Computed values

Our DFT code (PBEsol) gives AlN: AlN with 3 N, 1 Sc and 1 Si added, and 2 Al removed, in charge state +1, structure 4ff747 a total energy change from the initial state of -0.57 eV.
GW (G0W0@r²SCAN) predicts that M'-YTaO4 in P2/c has a calculated energy gap of 6.30 eV. In the lab, YTaO4 (P2/c) shows a band gap of 5.1 eV (powder, absorption edge and luminescence excitation).
PBE predicts that CrB-type LuGa has a net spin moment of 0.00 μB/atom.
PBE predicts that BaIr2Sn2 in I4/mmm (no spin) has an average volume per atom of 24.0 Å³ per atom.
r²SCAN predicts that the potassium zinc aluminum oxide K3ZnAlO4 in I222 has a volumetric mass density of 2.73 g/cm³, a formation energy with respect to competing phases of 53 meV atom⁻¹ and an atomization energy per atom of 4.13 eV per atom.
r²SCAN+rVV10 gives the Hf-Bi compound Hf2Bi in C2/m (nonmagnetic calculation) a volumetric mass density of 13.38 g/cm³, an atomization energy per atom of 5.52 eV per atom and a DOS at EF of 0.38 per eV per atom.
VASP (PBE, rigid bands) gives Cl|Si1Ge1|H at +2.5% strain with 8×10¹² holes per cm² a Stark contribution to the band-gap shift of -16 meV.
r²SCAN predicts that PbGe(BO3)2 in R-3 has a net spin moment of 0.00 μB/atom.